Calculated properties

| Crystal | Space group | Case | Method | Remark | Highest phonon wavenumber at q = 0 (without LO–TO splitting) [cm^-1] | measured |
|---|---|---|---|---|---|---|
| AlZr2 | I4/mcm | - | DFT (PBEsol) | without LO-TO splitting | 383 | - |
| GeLaNi | I41md | - | DFT (PBEsol) | without LO-TO splitting | 248 | - |
| Nb2RuTi2 | R-3m | - | r2SCAN meta-GGA | without LO-TO splitting | 272 | - |
| As3Ba | C2/m | -0.8% isotropic strain within the (001) plane | DFT (PBEsol) | without LO-TO splitting | 244 | - |
| γ-TiCu | P4/nmm | +3% shear strain between [100] and [001] | EAM (force field) | without LO-TO splitting | 275 | - |
| AsInNSb | R3m | - | MACE-MPA-0 (machine-learned potential) | without LO-TO splitting | 444 | - |
| InNiPt2 | P4/mmm | - | DFT (PBEsol) | without LO-TO splitting | 205 | - |
| 2H-S2W | - | shear strain of +3.38% between the [11-20] and [0001] directions | BEEF-vdW | without LO-TO splitting | 426 | unstrained S2W (P63/mmc): highest zone-centre phonon 438.3 cm⁻¹ (powder, 300 K, infrared reflectance) |
| Al2N4SnZn | I-4 | - | DFT (PBEsol) | without LO-TO splitting | 701 | - |
| Zr2AgZn | P4/mmm | - | HSE06 hybrid DFT | without LO-TO splitting | 180 | - |
| Ni2SnIn | P4/mmm | - | DFT (PBEsol) | without LO-TO splitting | 196 | - |
| rutile O2Sn | - | [110] axis strained uniaxially by +0.8% | HSE06 hybrid DFT | without LO-TO splitting | 769 | unstrained O2Sn (rutile, P42/mnm): highest zone-centre phonon 779.2 cm⁻¹ (powder, Raman) |
| PdPtSn6Sr2 | Amm2 | - | DFT (PBEsol) | without LO-TO splitting | 202 | - |
| HgS2Se2Zn3 | Pm | [100] axis strained by +3%, remaining dimensions unchanged | MACE-MPA-0 (machine-learned potential) | without LO-TO splitting | 278 | - |
| KHF2 | R-3m | - | r2SCAN+D3(BJ) | without LO-TO splitting | 1383 | KHF2 (I4/mcm): highest zone-centre phonon 1450 cm⁻¹ (infrared absorption between 90 and 293 K) |
| CaCu2Ga2Sr | P-3m1 | - | HSE06 hybrid DFT | without LO-TO splitting | 186 | - |